r2SCAN+rVV10 predicts that Al<sub>2</sub>MgS<sub>4</sub> (No. 166) has a CBM effective mass of 0.48 m_0.
In experiments on SZn (P63mc), the electron mass is 0.28 m_e (experimental value quoted from Madelung's 1992 compilation). DFT (r2SCAN) gives wurtzite SZn (No. 186) a CBM effective mass of 0.20 m_0.
r2SCAN+rVV10 predicts that CaMgTe<sub>2</sub> (No. 166) has a CBM effective mass of 0.39 m_0.
DFT (r2SCAN) gives CaMg4Sb2Te2 (R-3m) a CBM effective mass of 0.39 m_0.
r2SCAN+rVV10 gives ISeTl<sub>3</sub> (No. 148) a CBM effective mass of 0.41 m_0.
DFT (r2SCAN) predicts that Tl2O (P-3m1) has a CBM effective mass of 0.20 m_0.
DFT (r2SCAN) predicts that NaCdSb (Pnma) has a CBM effective mass of 0.16 m_0.
DFT (r2SCAN) gives KAsO2 (Pbcm) a CBM effective mass of 2.33 m_0.